DFT results

With DFT (PBEsol), we obtain for K₂SnSrTe₄ (space group I4̄2m, tetragonal) (remark: doubtful) a mean high-frequency relative permittivity of 7.390 and a static refractive index n(0) averaged over directions of 2.719.

Calculations on CaIr2SiGe (space group I4mm) (+2% biaxial strain in the (100) plane) with hybrid DFT (HSE06) yield a theoretical energy gap of 0.00 eV.

Calculations on BeZn4SeTe4 (space group Imm2) (+1.5% biaxial strain in the (001) plane, other dimensions held) with DFT (PBEsol) yield an elastic strain energy of 4.149 meV/atom and an avg. in-plane stress (+ = tension) of 1.683 GPa.

With optB88-vdW, we obtain for Al₂InLi₃Te₆ (space group I4̄, tetragonal) (remark: doubtful) an electron band mass of 0.26 mₑ.

With HSEsol, we obtain for AlB2-type B₂Sc (space group P6/mmm, hexagonal) an average DOS within approximately ±0.4 eV of the Fermi level of 0.226 states/eV per atom.

Calculations on CuV₂Zn (space group P4mm, tetragonal) (in the unit cell of V₂AuCu) with AM05 yield an average DOS within approximately ±0.2 eV of the Fermi level of 1.030 states/eV per atom and an average vF of 3.183 10⁵ m/s.

Calculations on CTaZr (space group P2₁/m, monoclinic) with optB88-vdW yield a volume per atom of 15.4 Å³/atom.

Calculations on CuNb₂Sb₃ (space group P4̄m2, tetragonal) with DFT (r2SCAN) yield a single-crystal elastic constant C33 of 237.7 GPa, a single-crystal elastic constant C44 of 82.36 GPa, a ν_VRH of 0.244, a polycrystalline P-wave velocity of 5.220 km/s, a polycrystalline transverse sound velocity of 3.039 km/s and an elastic-constant Debye temperature TD of 370.9 K.

Calculations on InPt₅ (space group P6̄2m, hexagonal) with DFT (PBEsol) yield a min. optical phonon freq. at Γ (imag. as negative) of 61.41 cm⁻¹.

Calculations on K₆OPo₂ (space group P3̄m1, trigonal) with DFT (PBEsol) yield a single-crystal elastic constant C13 of 10.11 GPa, a single-crystal elastic constant C33 of 26.65 GPa, a single-crystal elastic constant C44 of 9.66 GPa, a ν_VRH of 0.242, a polycrystalline P-wave velocity of 2.844 km/s and a polycrystalline transverse sound velocity of 1.659 km/s.

Calculations on At₂FLa (space group R3m, rhombohedral) with PET-MAD-S 1.6+D3(BJ) (machine-learned potential) yield a volume per atom of 32.4 Å³/atom.

With SCAN, we obtain for gamma′-NNi₄ ((001)-plane biaxial strain: +2.4%) (remark: doubtful: the cells may be in different spin or electronic states, so their differences needn't come from the stated change) an average DOS within approximately ±0.2 eV of the Fermi level of 1.213 states/eV per atom, a spin polarization near EF of -34.43 % and a largest local spin magnetic moment μ_spin of 0.825 μ_B.

Calculations on AgBr (space group P4₂/mnm, tetragonal) with DFT (r2SCAN) yield a volume per atom of 31.3 Å³/atom. When AgBr (Fm-3m) is measured, the volume is 24.04 Å³/atom (diffraction).

Calculations on YScIn2N4 (space group P4/mmm) with optB86b-vdW (remark: without LO-TO splitting) yield a maximum zone-center phonon frequency (no LO-TO splitting) of 493 cm⁻¹.

With DFT (r2SCAN), we obtain for ZrZn3 (space group P63/mmc) an enthalpy of formation of -0.32 eV atom⁻¹.

With HISS, we obtain for AgCuFr₂OS₃ (space group Cm, monoclinic) a volume per atom of 34.2 Å³/atom.